DFT results

When hexagonal In3Zr3Hf2 (space group P6_3/mcm) (spin polarization neglected) is calculated with r2SCAN, the theoretical density is 8.92 g/cm^3, the cohesive energy of the solid is 4.91 eV/atom and the total DOS at the Fermi energy is 0.974 per eV per atom.
When orthorhombic V3BO6 (space group Pnma) is calculated with r²SCAN+U, the atomic volume is 9.7 Å3/atom.
When trigonal Pd2BiTe3 (space group P-3m1) is calculated with r²SCAN+DMFT at 600 K with a fixed double counting, the magnetic-ion contribution to the states at the poorer edge of the DMFT gap (0 if there is no gap or a wide band sets it) is 0.00 %.
We ran r2SCAN on the (110) surface of Zr3Co2Zn (space group P4/mmm) and found that its workfunction is 3.95 eV.
When LiBeAsO4 (space group I-4) is calculated with HSE06, the theoretical min. direct gap is 6.89 eV.
We ran r2SCAN on orthorhombic ZnCd2Te2Se (space group Cmc2_1) and found that its atomic volume is 30.6 Å3/atom.
When double perovskite WFeCa2O6 is calculated with r²SCAN+U, the bulk modulus is 151 GPa.
We ran PBEsol+DMFT at 600 K, paramagnetic on cubic Mo2Dy2O7 (space group Fd-3m) (remark: 4f moments left out; 4f levels left out) and found that its DFT+DMFT mass enhancement factor is 4.11, its DMFT Sommerfeld coefficient per mole of formula units is 134.9 mJ/(mol K²), its largest instantaneous local magnetic moment along one axis from DMFT is 2.15 μB, its largest dynamically screened local magnetic moment along a single axis in the paramagnetic phase (DMFT) is 1.67 μB and its theoretical paramagnetic-phase band gap from dynamical mean-field theory is 0.0 eV. Experiment gives it a band gap of 0.17 eV (single crystal, 10 K, optical conductivity).
We ran r2SCAN on orthorhombic SnTaTi2(010) surface (space group Cmcm) and found that its surface energy γ is 1.83 J m⁻².
When tetragonal TlInTe2 (space group I4/mcm) is calculated with HSE06, the bulk modulus K at the HSE06 level is 21 GPa, the G_HSE06 is 12 GPa and the HSE06 Young's modulus is 31 GPa. Measurements on it find a bulk modulus of 19.4 GPa (tetragonal TlSe-type (B37), powder, high-pressure synchrotron XRD).
We ran OFR2 on trigonal AlFe4Ge (space group P3m1) and found that its theoretical energy band gap is 0.00 eV.
We ran r2SCAN on orthorhombic Al3Nd2Si(110) surface (space group Pmm2) and found that its surface energy γ is 1.24 J m⁻².
When hexagonal SnPdTm (space group P-62m) is calculated with r2SCAN, the modulus of rigidity is 47 GPa and the E is 124 GPa.
We ran PBEsol+DMFT at 600 K with a fixed double counting on Zr3Mn4Si4 (space group Immm) and found that its magnetic-ion contribution to the states at the poorer edge of the DMFT gap (0 if there is no gap or a wide band sets it) is 0.00 %.
When orthorhombic ZnHg2S3 (space group Cmc2_1) is calculated with r²SCAN+rVV10, the bulk modulus is 68 GPa.
We ran r²SCAN+rVV10 on monoclinic AlKRb2O3 (space group C2/m) and found that its bulk modulus is 47 GPa.
When cubic WTa (space group Pm-3m) is calculated with r2SCAN, the magnetic moment per atom is 0.00 μB per atom.
When trigonal CdLi2O2 (space group P-3m1) is calculated with DD-RSH-CAM with spin-orbit coupling, the theoretical difference between the lowest direct and fundamental band gaps (E_dir − Eg) in DD-RSH-CAM is 0.30 eV.
We ran r2SCAN on monoclinic SbB3O6 (space group C2) and found that its heat of formation is -2.29 eV/atom.
We ran r2SCAN on monoclinic Zn3NaCsO4(010) surface (space group Cm) and found that its surface energy γ is 0.69 J m⁻².
We ran r2SCAN on the (11-20) surface of Ir2Pb3 (space group R-3c) and found that its workfunction is 4.06 eV.
We ran r2SCAN on Zn2Fe2OTe3 (space group P-4m2) and found that its atomic volume is 22.9 Å3/atom.
We ran HSE06, with r²SCAN's spin-orbit correction on orthorhombic BeHg2Te3 (space group Cmc2_1) and found that its theoretical band-gap energy (Eg) in the PV cell is 0.91 eV.
We ran r²SCAN+rVV10 on monoclinic SiPO5H (space group P2_1/c) and found that its atomic volume is 8.7 Å3/atom.
We ran r2SCAN on hexagonal zirconium monotelluride (space group P-6m2) and found that its heat of formation is -1.03 eV/atom.
When Ba3AsN (space group Pm-3m) is calculated with HSE06, the theoretical min. direct gap is 0.68 eV.
We ran r²SCAN+rVV10 on orthorhombic BiMg2N(101) surface (space group Imma) and found that its workfunction is 4.25 eV.
When orthorhombic BaCsI3 (space group Pnma) is calculated with diffusion Monte Carlo on cohesion (with LDA's fixed nodes), the DMC atomization energy per atom is 3.41 eV/atom.
We ran diffusion Monte Carlo on cohesion (with LDA's fixed nodes) on monoclinic C5H10N2F2 (space group C2/c) and found that its DMC atomization energy per atom is 4.24 eV/atom.
When monoclinic V3Ca2O8 (space group C2/m) is calculated with HSE06 (remark: the magnetic order is undecided), the magnetic moment per atom is 0.23 μB per atom.
We ran HSE06 on monoclinic Mg2BaO3 (space group C2/m) and found that its theoretical min. direct gap is 4.41 eV and its theoretical band gap in the presence of spin-orbit coupling is 4.25 eV.
We ran r2SCAN on trigonal Nb2CuCS2 (space group P3m1) and found that its modulus of rigidity is 77 GPa and its E is 199 GPa.